crystal  symmetry  system  experimental value  method  remark  result
SnZrTiSe6  Cm  -  -  rev-vdW-DF2  -  mean atomic volume 24.6 Å^3/atom
Sb3S2  I4/mmm, #139  -  -  r2SCAN+rVV10  -  mean atomic volume 24.0 Å^3/atom
CsTcCl6  R-3m, #166  -  -  TM  doubtful: it includes the strain energy of another functional's geometry  formation energy from the elements -1.05 eV per atom
Nb2Rh2InSb  I-42d, #122  -  -  HSE06  -  calculated bandgap energy 0.86 eV
MoRuIrO6  P-3m1, #164  at 4 GPa  -  MACE-MPA-0 (machine-learned potential)  -  mean atomic volume 10.0 Å^3/atom
GaSb  Pa-3  -  GaSb (zincblende, F-43m): density = 5.614 g/cm³  r2SCAN  -  unit-cell parameter a 7.513 Å; density 5.997 g/cm^3; average nearest-neighbor distance 2.630 Å; min. Ga–1NN distance 2.630 Å; maximum first-shell bond length around gallium 2.709 Å
In2Si2O7  C2/m  at 3 GPa  -  r2SCAN  -  effective mass of electrons 0.38 m0
Ti2NbSn  Cmcm  -  -  vdW-DF3-opt2  -  average DOS within approximately ±0.2 eV of the Fermi level 0.943 states/eV per atom
stannite-type CuMn2InSe4  I-42m, #121  -  -  r2SCAN+rVV10  -  calculated lowest direct bandgap 1.205 eV
CO2  Pbcn, #60  at 1.5 GPa  -  r2SCAN+D3(BJ)  -  calculated bandgap energy 7.30 eV
Sr2Hf2ZrO8  C2/m, #12  with the lattice vectors of Ba2Hf2ZrO8  -  GW (G₀W₀@r2SCAN)  -  calculated lowest direct bandgap 6.198 eV
K2PdO2  Immm, #71  -  -  BEEF-vdW  -  calculated bandgap energy 1.29 eV
RuNi3Ge2Si2  Amm2, #38  +2% [010] uniaxial strain  -  r2SCAN  -  calculated bandgap energy 0.00 eV
Ta5NbS8  Pm  at 3 GPa  -  PBEsol  -  mean atomic volume 18.2 Å^3/atom
BiN2F5  Immm, #71  +3% equibiaxial strain in (100)  -  HSE06+D3  -  maximum first-shell bond length around bismuth 2.133 Å; (100) out-of-plane strain -0.140 %
Co7Si  Fm-3m, #225  -  -  PET-OMat-S (machine-learned potential)  -  formation energy from the elements -0.11 eV per atom
H4CdO2F2  C2/m  -  -  rev-vdW-DF2  -  calculated lowest direct bandgap 3.752 eV
2H β-GaSe  -  -1% [0001] uniaxial strain  unstrained GaSe (P63/mmc): volume = 24.13 Å³/atom (diffraction)  HSE06+D3  -  mean atomic volume 24.9 Å^3/atom
Ir4NiCu5  P3m1  -  -  PBEsol+DMFT  -  largest long-lived d-shell local moment in the paramagnetic state 0.248 μ_B; largest instantaneous d-electron local moment 1.019 μ_B; quasiparticle mass enhancement 1.169
TiRuSi  Pnma, #62  -  -  r2SCAN  -  formation energy from the elements -0.88 eV per atom
UFeAs2  P4/nmm, #129  +1% [100] uniaxial strain  -  r2SCAN  -  magnetic moment per atom 0.42 μB per atom
Mg3LiHg2  P4/mmm, #123  -  -  PBEsol  -  mean atomic volume 19.9 Å^3/atom
IrCo5  P-62m, #189  applied [1-100]–[0001] shear of +1.2%  -  LDA  -  average DOS within approximately ±0.2 eV of the Fermi level 1.451 states/eV per atom; spin polarisation in the vicinity of the Fermi level 14.83 %; highest spin moment of any atom 1.450 μ_B; E_strain 0.597 meV/atom; shear stress σs 1.500 GPa
La2Rh2PdGa3  Amm2, #38  -  -  r2SCAN  -  density 8.073 g/cm^3; average nearest-neighbor distance 2.662 Å; unit-cell parameter a 4.409 Å; lattice parameter b 4.232 Å; lattice parameter c 17.62 Å; mean radius of the first coordination shell around the gallium site 2.512 Å
GeO2  P2_1/c, #14  -  GeO2 (P42/mnm): volume = 9.26 Å³/atom (diffraction)  PBEsol  -  mean atomic volume 14.2 Å^3/atom
NdRh6Ge4  P-6m2  at 4 GPa  -  PBEsol  -  mean atomic volume 15.1 Å^3/atom
Ag8Ni  I4/mmm, #139  +3% equibiaxial strain in (001)  -  HSE12  -  E_strain 5.057 meV/atom; average in-plane normal stress (+ tensile, − compressive) 1.755 GPa
ordered InAs0.75Sb0.25  P-4m2, #115  -  -  PET-OMAD-S (machine-learned potential)  -  elastic stiffness coefficient c44 31.13 GPa; Poisson's ratio νH in the Hill approximation 0.297; empirical-model Hv 3.444 GPa; aggregate compressional wave velocity VP 3.749 km s⁻¹; polycrystalline transverse sound velocity 2.015 km s⁻¹; ΘD (elastic) 216.1 K
Y6ScInN8  P2/m, #10  +1.6% [100] uniaxial strain  -  evGW0@r2SCAN  -  calculated lowest direct bandgap 1.083 eV
Pd4CdAg2  Immm, #71  -  -  r2SCAN  -  density 11.10 g/cm^3; average nearest-neighbor distance 2.797 Å; unit-cell parameter a 2.923 Å; lattice parameter b 3.815 Å; lattice parameter c 20.23 Å; mean bond length between the Cd site and its 12 nearest neighbours 2.850 Å
TaW5Mo4  P4/mmm, #123  +3% equibiaxial strain in (001)  -  r2SCAN-L  doubtful  average DOS within approximately ±0.2 eV of the Fermi level 0.520 states/eV per atom
KO3Br  P2_1/m, #11  with the lattice vectors of KO3Cl  -  PBEsol  -  average nearest-neighbor distance 1.882 Å; mean bond length between the Br site and its 3 nearest neighbours 1.673 Å